When rhombohedral GaAlB3N5 (space group R3m) is calculated with PET-MAD-S 1.6 (machine-learned potential) (remark: without LO-TO splitting), the highest-frequency Γ mode without LO–TO splitting is 1255 cm-1.

When trigonal Se (space group P3121) (+2.25% shear strain between [0001] and [1-100]) is calculated with PET-MAD-S 1.6+D3(BJ) (machine-learned potential) (remark: without LO-TO splitting), the highest-frequency Γ mode without LO–TO splitting is 221 cm-1. Measurements on unstrained Se (trigonal, P3121) find a highest zone-centre phonon of 233 cm⁻¹ (vibrational spectroscopy).

We ran PET-MAD-S 1.6 (machine-learned potential) on cubic ZrIrCuIn (space group F-43m) (remark: without LO-TO splitting) and found that its highest-frequency Γ mode without LO–TO splitting is 184 cm-1.

We ran optPBE-vdW on cubic Zr3As (space group Pm-3n) (remark: without LO-TO splitting) and found that its highest-frequency Γ mode without LO–TO splitting is 235 cm-1.

When tetragonal Ca4AuCu (space group I422) ((001)-plane biaxial strain: -2%) is calculated with DFT-PBEsol (remark: without LO-TO splitting), the highest-frequency Γ mode without LO–TO splitting is 205 cm-1.

When cubic Zr3InN (space group Pm-3m) is calculated with DFT-PBEsol (remark: without LO-TO splitting), the highest-frequency Γ mode without LO–TO splitting is 517 cm-1.

When rhombohedral InGa2SbN4 (space group R3m) is calculated with DFT (r2SCAN) (remark: without LO-TO splitting), the highest-frequency Γ mode without LO–TO splitting is 655 cm-1.

We ran DFT-PBEsol on rhombohedral MgLu2GeO6 (space group R3) ((0001)-plane biaxial strain: +2.4%) (remark: without LO-TO splitting) and found that its highest-frequency Γ mode without LO–TO splitting is 630 cm-1.

We ran PET-OMat-S (machine-learned potential) on Ni3Ge (space group P63/mmc) (-2.4% uniaxial strain along [1-100]) (remark: without LO-TO splitting) and found that its highest-frequency Γ mode without LO–TO splitting is 302 cm-1.

When Ba4Zn3AgGe4 (space group I-42m) is calculated with optB88-vdW (remark: without LO-TO splitting), the highest-frequency Γ mode without LO–TO splitting is 166 cm-1.

We ran DFT-PBEsol on monoclinic Pd2SiGe2 (space group Cm) (remark: without LO-TO splitting) and found that its highest-frequency Γ mode without LO–TO splitting is 376 cm-1.

When trigonal Cd3HgZn2Te6 (space group P3m1) (at p = 1.5 GPa) is calculated with Stillinger-Weber (force field) (remark: without LO-TO splitting), the highest-frequency Γ mode without LO–TO splitting is 271 cm-1.

When In3GaP4 (space group P-43m) is calculated with DFT-PBEsol (remark: without LO-TO splitting), the highest-frequency Γ mode without LO–TO splitting is 328 cm-1.

When Ag2O3 (space group Fdd2) (+3% uniaxial strain along [001], other dimensions held) is calculated with SevenNet-l3i5+D3(BJ) (machine-learned potential) (remark: without LO-TO splitting), the highest-frequency Γ mode without LO–TO splitting is 507 cm-1.

We ran DFT-PBEsol on trigonal Sn4Pb2SeTe5 (space group P3m1) (remark: without LO-TO splitting) and found that its highest-frequency Γ mode without LO–TO splitting is 138 cm-1.

When trigonal Zr2CN4 (space group P-3m1) is calculated with DFT (r2SCAN) (remark: without LO-TO splitting), the highest-frequency Γ mode without LO–TO splitting is 2136 cm-1.